DFT results

Crystal, Space group, measured, Method, Remark, Volume [Å³/atom]
Na2SO3, "P-3, no. 147", volume 13.10 Å³/atom (diffraction), "PET-OMat (a learned potential that was trained on PBE), at its own relaxed structure and not DFT's", -, 13.7
cubic Laves phase Al2Lu, -, -, DFT (r2SCAN), -, 19.0
ICl, "P2_1/c, no. 14", volume 35.72 Å³/atom (diffraction), MS2, it relaxed far from the starting structure, 39.7
β-BeI2, -, volume 33.01 Å³/atom (diffraction), DFT (r2SCAN), -, 35.7
BaH2, Pnma, volume 18.54 Å³/atom (diffraction), revTPSS, -, 18.2
Mn2Sc Laves phase, -, -, BLYP, -, 14.4
Laves phase Bi2Cs, -, -, revTPSS, -, 37.6
monticellite (CaMgSiO4), Pnma, volume 12.20 Å³/atom (diffraction), revPBE, -, 12.9
pyrite-type MnTe2, -, volume 27.89 Å³/atom (diffraction), PBE+D3, D3 may have made this false, 22.3
Sn4As3, R-3m, volume 24.76 Å³/atom (diffraction), vdW-DF3-opt2, -, 25.5
AlV2C MAX phase, -, -, r2SCAN0, -, 11.5
AlB2-type UB2, -, volume 11.28 Å³/atom (diffraction), AM05, -, 10.7
hexagonal Mn3Ge, "P6_3/mmc, no. 194", -, r2SCAN+rVV10, -, 13.4
CsCl-type CdTm, -, volume 24.21 Å³/atom (diffraction), PBE+D3, -, 24.2
B2 AlRu, "Pm-3m, no. 221", volume 13.39 Å³/atom (diffraction), PBE0, -, 13.1
dolerophanite (Cu2O5S), -, volume 11.94 Å³/atom (diffraction), B3LYP, -, 12.6